First-principles data

UN (space group Fm-3m) by r²SCAN -> U spin moment 1.53 Bohr magnetons [expt.: ordered moment = 0.75 μB (rocksalt, for U, neutron diffraction)]